Computed values

crystal & space group & case & theory & result & expt. \\
\hline
TiTaFePt & F-43m, no. 216 & constrained to the TiTaFeCo lattice & r²SCAN & Debye temperature from elastic constants 278.2 K & - \\
AgCuAl$_3$ & Imm2, no. 44 & - & GGA-PBEsol & atomic volume 15.1 Å^3/atom & - \\
Hf$_4$Fe$_3$Pt & Pmmm, no. 47 & - & mBEEF & calculated VBM–CBM gap 0.00 eV & - \\
C$_{10}$H$_{24}$N$_2$NiO$_6$ & C2, no. 5 & at 3 gigapascals & HSE & maximum local spin moment 1.733 μ_B & - \\
ScPdNiGa & F-43m & - & MS-B86bl & calculated VBM–CBM gap 0.00 eV & - \\
CoNiAs & F-43m, no. 216 & - & GGA-PBEsol & electronic density of states near the Fermi level (within about 0.2 eV) 0.783 states/eV per atom; average band velocity magnitude at E$_F$ 3.156 10⁵ m/s; relative energy E$_{rel}$ (reference: P-62m structure) 10.64 meV/atom & - \\
anti-B-sesquioxide-type Mg3N2 & C2/m & - & mBJ & calculated VBM–CBM gap 2.85 eV & Mg3N2 (Ia-3): band gap = 2.8 eV \\
SrCaSe4 & C2/m & - & SCAN & electronic density of states near the Fermi level (within about 0.2 eV) 0.424 states/eV per atom & - \\